First-principles data

monoclinic C₇H₅IO₂ (space group #4)
functional: DD-r2SCANH
theoretical lowest direct band-gap energy E_dir: 4.147 eV

tetragonal SiGe (space group #115), +1% biaxial strain in the (100) plane
functional: HSE06
theoretical lowest direct band-gap energy E_dir: 1.121 eV
median energy of optical excitations: 4.548 eV
energy relative to the unstrained structure: 2.441 meV per atom
⟨σ∥⟩ (tension positive): 1.967 GPa

trigonal CaGe₂S₃ (space group #164)
functional: HSE06
theoretical lowest direct band-gap energy E_dir: 1.358 eV
G_VRH: 45.44 GPa
Young's modulus (Voigt–Reuss–Hill average): 111.0 GPa
elastic stiffness constant C11: 121.6 GPa
elastic stiffness constant C12: 30.74 GPa
elastic stiffness constant C13: 44.43 GPa

tetragonal Ag₃PS₄ (space group #121), -3% biaxial strain in the (001) plane
functional: GLLB-SC
theoretical lowest direct band-gap energy E_dir: 2.514 eV
observed: unstrained Ag3PS4 (Pmn21): band gap = 2.43 eV (powder, diffuse reflectance)

2H-NiBaO₃ (space group #194), +1% biaxial strain in the (11-20) plane
functional: HSE06
theoretical lowest direct band-gap energy E_dir: 3.257 eV
energy relative to the unstrained structure: 1.633 meV per atom
⟨σ∥⟩ (tension positive): 2.190 GPa

BaAg2GeSe4 (space group I-42m)
functional: HSE06
theoretical lowest direct band-gap energy E_dir: 1.501 eV
observed: BaAg2GeSe4 (orthorhombic, I222): band gap = 1.57 eV

TlNbO4 (space group P2/c)
functional: HSE06
theoretical lowest direct band-gap energy E_dir: 3.790 eV

trigonal AlIn₅As₄Sb₂ (space group #156)
functional: HISS
theoretical lowest direct band-gap energy E_dir: 0.315 eV
reciprocal of the direction-averaged inverse hole effective mass: 0.131 m0

rutile SnO2 (space group P42/mnm), +0.75% shear strain between [110] and [001]
functional: GW (G₀W₀@PBEsol)
theoretical lowest direct band-gap energy E_dir: 2.681 eV
observed: unstrained SnO2 (rutile, P42/mnm): band gap = 3.7 eV (0 K)

full-Heusler Fe₂TiGe (space group #225)
functional: HSE06
theoretical lowest direct band-gap energy E_dir: 1.795 eV

monoclinic C₂₆H₁₆S₂ (space group #14)
functional: rVV10
theoretical lowest direct band-gap energy E_dir: 2.215 eV

monoclinic InAlAg₂S₂Te₂ (space group #5)
functional: GW (G₀W₀@HSE06)
theoretical lowest direct band-gap energy E_dir: 1.862 eV

orthorhombic BaSi2 (space group Pnma), at 8 GPa
functional: sX-LDA
theoretical lowest direct band-gap energy E_dir: 0.785 eV
observed: BaSi2 (Pnma): smallest direct gap = 1.39 eV (film, 500 nm, 295 K, direct absorption edge from photocurrent spectrum)

monoclinic C₁₂Cl₈N₄S₂ (space group #12)
functional: HSE06+D3(BJ)
theoretical lowest direct band-gap energy E_dir: 0.971 eV

monoclinic ScRb₂SbSe₄ (space group #10)
functional: LDA
theoretical lowest direct band-gap energy E_dir: 1.315 eV

tetragonal Zn₄BeSe₅ (space group #82), on the lattice of BeCd4Se5
functional: GLLB-SC
theoretical lowest direct band-gap energy E_dir: 1.916 eV

trigonal CdHgMg₂Te₄ (space group #156)
functional: HSE06
theoretical lowest direct band-gap energy E_dir: 1.381 eV
G_VRH: 13.99 GPa
Young's modulus (Voigt–Reuss–Hill average): 37.44 GPa
elastic stiffness constant C11: 59.20 GPa
elastic stiffness constant C12: 31.71 GPa
elastic stiffness constant C13: 25.12 GPa

MgGeO3 (space group Pbca), -0.75% biaxial strain in the (001) plane
functional: r²SCAN
theoretical lowest direct band-gap energy E_dir: 3.888 eV
observed: unstrained MgGeO3 (Pbca): optical gap = 5.68 eV (polycrystal, 295 K, diffuse reflectance)

CdI2-type SiS2 (space group P-3m1)
functional: rev-vdW-DF2
theoretical lowest direct band-gap energy E_dir: 1.937 eV

rhombohedral CaSrO₂ (space group #166), -1% biaxial strain in the (0001) plane
functional: TASK
theoretical lowest direct band-gap energy E_dir: 5.242 eV

C6Al2Cl10N2S4 (space group P-1), at 1.5 GPa
functional: DD-r2SCANH
theoretical lowest direct band-gap energy E_dir: 2.354 eV

trigonal Sc₂CI₂ (space group #164), -1.5% biaxial strain in the (0001) plane
functional: r2SCAN+rVV10
remark: doubtful: the gap is so narrow that the bands may be crossed or inverted
theoretical lowest direct band-gap energy E_dir: 1.298 eV

trigonal Hg₅Pb₃Se₈ (space group #156)
functional: HSE06
theoretical lowest direct band-gap energy E_dir: 0.504 eV

rhombohedral SnZnPb₃S₅ (space group #160), on the lattice of Pb3CdSnS5
functional: PBEsol
remark: doubtful: the gap is so narrow that the bands may be crossed or inverted
theoretical lowest direct band-gap energy E_dir: 0.159 eV

HfZrPdS6 (space group P1), -1% biaxial strain in the (010) plane
functional: HSEsol
theoretical lowest direct band-gap energy E_dir: 1.516 eV

Ba2TeSe (space group P4/mmm)
functional: SCAN0
theoretical lowest direct band-gap energy E_dir: 2.536 eV

rhombohedral CO₂ (space group #166), at 1 GPa
functional: mTASK
theoretical lowest direct band-gap energy E_dir: 10.11 eV

RbMgCuTe2 (space group I-4m2), +1% uniaxial strain along [110]
functional: r²SCAN
theoretical lowest direct band-gap energy E_dir: 2.108 eV

rhombohedral C₆F₁₅P (space group #148)
functional: rVV10
theoretical lowest direct band-gap energy E_dir: 4.702 eV

monoclinic Ta₂GaAlO₈ (space group #8)
functional: r²SCAN
theoretical lowest direct band-gap energy E_dir: 4.908 eV

orthorhombic Cd₄SSe₃ (space group #25), on the lattice of Hg4SSe3
functional: r²SCAN
theoretical lowest direct band-gap energy E_dir: 1.051 eV

monoclinic K₂GeBr₃Cl₂I (space group #8)
functional: HSE06
theoretical lowest direct band-gap energy E_dir: 1.863 eV